DFT results

At the DFT-PBE level, Pb2AlTaO6 (space group Fm-3m) (on the lattice of Ba2AlTaO6) (remark: without LO-TO splitting) shows a top optical phonon of 746 cm-1.
At the rigid-ion Morse (force field) level, tetragonal BaTiO3 (space group P4mm) (at 2 GPa) (remark: doubtful; without LO-TO splitting) shows a top optical phonon of 654 cm-1. When BaTiO3 (P4mm) at ambient pressure is measured, the highest zone-centre phonon is 515 cm⁻¹ (single crystal, Raman).
At the DFT (LDA) level, InAlSb2 (space group P3m1) (+2% uniaxial strain along [11-20], other dimensions held) (remark: without LO-TO splitting) shows a top optical phonon of 307 cm-1.
According to PET-OMAD-S (machine-learned potential), tetragonal InTe (space group I4/mcm) (remark: without LO-TO splitting) has a top optical phonon of 182 cm-1.
According to GFN1-xTB (tight binding), a nanosheet of MoS₂ (-1.6% equibiaxial in-plane strain) (remark: without LO-TO splitting) has a top optical phonon of 419 cm-1.
At the PET-OMat-S (machine-learned potential) level, W₃CrN₄ (space group P3m1) (remark: without LO-TO splitting) shows a top optical phonon of 708 cm-1.
According to DFT-PBEsol, YSc₄N₅ (space group I4/m) ((110) biaxial strain, ε = -2%) (remark: without LO-TO splitting) has a top optical phonon of 583 cm-1.
According to DFT (LDA), TiCo₂Al (space group P4/mmm) ([001] axis strained by -2.4%, remaining dimensions unchanged) (remark: without LO-TO splitting) has a top optical phonon of 442 cm-1.
At the PET-OMat-S (machine-learned potential) level, HfTiSi₄ (space group F222) (remark: without LO-TO splitting) shows a top optical phonon of 384 cm-1.
At the MACE-MPA-0 (machine-learned potential) level, LiScZr2O6 (space group C2/m) (remark: without LO-TO splitting) shows a top optical phonon of 734 cm-1.
At the DFT-PBEsol level, NaLaZr₂O₆ (space group P4/mmm) (remark: without LO-TO splitting) shows a top optical phonon of 762 cm-1.
According to PET-MAD-S 1.6 (machine-learned potential), CdHgS₂ (space group P3m1) (uniaxial strain ∥ [0001]: -1%) (remark: without LO-TO splitting) has a top optical phonon of 288 cm-1.
According to DFT-PBE, TiSiC₂ (space group P6₃mc) ((0001) biaxial strain, ε = +2%) (remark: without LO-TO splitting) has a top optical phonon of 769 cm-1.
At the PET-OMAD-S (machine-learned potential) level, GeSn₂C₃ (space group C2/m) (remark: without LO-TO splitting) shows a top optical phonon of 1322 cm-1.
According to MACE-MPA-0 (machine-learned potential), Fe₂NiPtB₄ (space group Pm) (remark: without LO-TO splitting) has a top optical phonon of 639 cm-1.
According to DFT-r2SCAN, B2 CoGa (space group Pm-3m) (remark: without LO-TO splitting) has a top optical phonon of 245 cm-1.
At the DFT-PBEsol level, La₂O₃ (space group P6/mmm) (P-62m before relaxation) (remark: without LO-TO splitting) shows a top optical phonon of 567 cm-1. Measurements on La2O3 (P-3m1) find a highest zone-centre phonon of 408 cm⁻¹ (single crystal, Raman spectroscopy).
According to DFT-PBE, WMo (space group Cmmm) (+1% biaxial strain in the (010) plane) (remark: without LO-TO splitting) has a top optical phonon of 235 cm-1.
According to PET-OMat-S (machine-learned potential), GeYSbSe₄ (space group I-4m2) (remark: without LO-TO splitting) has a top optical phonon of 173 cm-1.
At the DFT-r2SCAN level, KCuH3 (space group I4/mcm) (-2.4% uniaxial strain along [110]) (remark: doubtful: the cells may differ in a second way, such as a distortion that only some of them made, so their differences needn't come from the stated change; without LO-TO splitting) shows a top optical phonon of 1652 cm-1.
At the SevenNet-l3i5 (machine-learned potential) level, Na3As-type Na₃Sb ((11-20) biaxial strain, ε = +2.4%) (remark: without LO-TO splitting) shows a top optical phonon of 176 cm-1.
At the DFT-PBE level, CaF2-type CoSi₂ (uniaxial strain ∥ [111]: +2%) (remark: without LO-TO splitting) shows a top optical phonon of 328 cm-1.
According to PET-OMat-S (machine-learned potential), Cr₂Cu₂C (space group P4/mmm) (remark: not the ground state; without LO-TO splitting) has a top optical phonon of 625 cm-1.
At the PBEsol+D3 level, CdZnF₄ (space group Cmmm) (at a pressure of 9 GPa) (remark: without LO-TO splitting) shows a top optical phonon of 574 cm-1.